With SevenNet-0+D3(BJ) (machine-learned potential), we obtain for ordered Sn0.5Si0.5O2 (space group #47) a bulk modulus of 226 GPa.
With r²SCAN, we obtain for a (10-10) slab of ZnS (zinc sulphide) (~13 Å thick, outermost S replaced by Te) an ionization energy of 4.66 eV.
Calculations on ordered Hf0.5Zr1.5NbZn3 (space group #35) with GGA-PBE yield a volume of 17.9 Å³ per atom.
Calculations on the point defect Cl_S in ordered Zr0.5Hf0.5SSe (space group #164) (1 in every 8 substituted) with DFT-LDA (remark: doubtful) yield a net spin moment of the cell of 0.010 μB and a largest spin moment on one atom of 0.001 μB.
Calculations on Hf substituting for Ti in VTiCN (space group R3m) (1 in 7) with GGA-PBEsol yield a density of states within about 0.4 eV of the Fermi level of 0.421 states/eV per atom.
Calculations on the (010) face of HfSiO4 (hafnium silicate) (space group #65) (9.8 Å thick film) with HSE06@PBE yield an electron affinity of 5.15 eV.
Calculations on the L10 iron palladium(110) surface (space group #123) (3.8 Å thick film) with GGA-PBE yield a surface energy of 1.73 J/m².
With r²SCAN, we obtain for the (110) surface of CuInTe2 (space group I-42d) (8.9 Å film) an electron affinity of 3.97 eV.
With GGA-PBE, we obtain for ordered Cd0.5Mg0.25Zn0.25S0.75Te0.25 (space group #6) a volume of 26.2 Å³ per atom.
With GGA-PBE, we obtain for B2 CoFe (space group #221) a formation energy of -0.07 eV per atom.
Calculations on a two-dimensional structure of ordered In0.5Ga0.5Se (space group #156) (4-layer) with HSE yield a calculated smallest direct gap of 1.379 eV.
With GGA-PBEsol, we obtain for ordered In0.5Ga0.5N (space group #115) a density of 6.628 g/cm³, a mean distance to the nearest neighbour of 2.014 Å, a mean distance from In to its 4 nearest neighbours of 2.140 Å and a mean distance from Ga to its 4 nearest neighbours of 1.972 Å.
Calculations on the rock-salt strontium oxide(110) surface (space group #225) (5.4 Å thick film) with GGA-PBEsol yield an ionization energy of 2.85 eV.
With BLYP+D3(BJ), we obtain for ordered AlSb0.4P0.2As0.4 (space group #8) (remark: doubtful: it includes the strain energy of another functional's geometry) a formation energy of -0.48 eV per atom.
With optB88-vdW, we obtain for GaScIn2O6 (space group #146) a hole mass (harmonic mean over directions) of 2.101 m_e and an energy of mixing from GaIn3O6 and GaSc3O6 in the R3 structure of 9.262 meV/atom.
With DFT-LDA, we obtain for a sheet of GeSb2Se2Te2 (space group R3m) (1 layer) (remark: doubtful) an ionization energy of 6.08 eV.
With r²SCAN, we obtain for the (11-20) surface of ZrVC2 (space group R-3m) (6.2 Å film) a work function of 3.33 eV.
With PBE0@PBE, we obtain for a two-dimensional structure of ZrMo2O8 (zirconium molybdate) (space group #164) (layer number N = 1) an ionization energy of 10.37 eV.
Calculations on ordered BiSbS1.5Te0.75Se0.75 (space group #6) with PBE+D3(BJ) yield an energy of mixing from Bi2Sb2S3Se3 and Bi2Sb2S3Te3 in the Cm structure of 11.07 meV/atom.
With PBE+D3(BJ), we obtain for Sb2S3 (antimony sulfide) (space group #12) a volume of 23.8 Å³ per atom. As measured, Sb2S3 (Pnma) has a volume of 24.25 Å³/atom (173 K, diffraction).
Calculations on HfTaTiVSi8 (space group #8) with GGA-PBEsol yield a formation energy of -0.50 eV per atom.
Calculations on the B20 cobalt monosilicide(001) surface (8.8 Å thick film) with GGA-PBE (remark: doubtful: it includes the strain energy of another functional's geometry) yield a surface energy of 1.89 J/m².
Calculations on ordered Si0.375Ge0.625 (space group #215) with GGA-PBE (remark: doubtful) yield an energy of mixing from Ge and Si in the Fd-3m structure of 26.37 meV/atom.
With r2SCAN+D3(BJ), we obtain for the point defect As_S (next to 3 Sn) in TiSnS2Se2 (space group #156) (1 in every 8 substituted) (remark: doubtful: the moment doesn't fit the electron count, so bands are partly filled on this k-mesh) a net spin moment of the cell of 0.787 μB and a largest spin moment on one atom of 0.180 μB.